Simulation summary

formula & space group & case & theory & remark & result & experiment \\
\hline
Lu2Si2O7 & P21/c & - & r²SCAN+rVV10 & - & theoretical smallest direct gap 5.423 eV & Lu2Si2O7 (C2/m): optical gap = 7.15 eV (10 K, exciton peak in synchrotron VUV luminescence excitation) \\
GeSc2Te4(100) & I-4m2 & 14.6 Å thick film & MS1 & doubtful: it includes the strain energy of another functional's geometry & surface energy σ 0.28 J/m^2 & - \\
Pt3In(0001) & P63/mmc & 9.2 Å thick film & HSE06 & - & electronic DOS in a window of about ±0.2 eV centered on the Fermi energy 0.674 states/eV per atom & - \\
Sr2CdO3(100) & Immm & 10.6 Å thick film & r2SCAN & - & CBM depth below vacuum 2.59 eV & - \\
BeZn2S3 & Imm2 & - & HSE06 & - & cell volume per atom 17.9 A^3/atom & - \\
MgTaNi2 & P4/mmm & (110) surface, 6.5 Å film & SG4 & - & WF 4.10 eV & - \\
L11 PtCu & R-3m & Ga substituting for Cu, 1 in 16 & r2SCAN & - & a-axis lattice constant 2.734 angstrom; cell parameter along the c axis 12.69 angstrom; mean distance between the dopant and its 12 nearest neighbours 2.710 angstrom; relative change in mean atomic volume 0.534 % & - \\
Ti2CrCN2 & I4mm & - & PBEsol & not the ground state & electronic DOS in a window of about ±0.4 eV centered on the Fermi energy 0.399 states/eV per atom; spin polarisation in the vicinity of the Fermi level 15.44 %; maximum local spin moment 2.001 μ_B & - \\
A15 V3Pd & Pm-3n & Ga_Pd, 12.5% Ga doping & LDA & - & electronic DOS in a window of about ±0.4 eV centered on the Fermi energy 1.260 states/eV per atom & - \\
Ag8In3 & C2/m & - & PBEsol & - & formation enthalpy -0.06 eV/atom & - \\
ordered Mg0.5Hg0.5Te & C2/c & - & PBEsol+D3(BJ) & doubtful: it includes the strain energy of another functional's geometry & formation enthalpy -0.33 eV/atom & - \\
HfPdSi & P21/m & - & HSE12s & - & theoretical energy gap 0.00 eV & - \\
Ag4HgGe2S7 & Cc & - & DD-r²SCANH & - & theoretical width of the largest electronic gap close to EF 1.785 eV; theoretical energy separation between the highest filled and lowest empty states 1.785 eV & - \\
VPt3S3Se5 & Cm & sheet, 1 layer & GAM & - & maximum local spin moment 1.461 μ_B & - \\
La2Pd2PAsO2 & P4mm & As_P⁰, 32-atom host supercell, chemical potentials taken from the elemental phases & r²SCAN+D3(BJ)+SOC & - & formation enthalpy 0.13 eV & - \\
YHf5N6(010) & C2/m & 4.8 Å thick film & vdW-DF-cx & doubtful: it includes the strain energy of another functional's geometry & surface energy σ 3.66 J/m^2 & - \\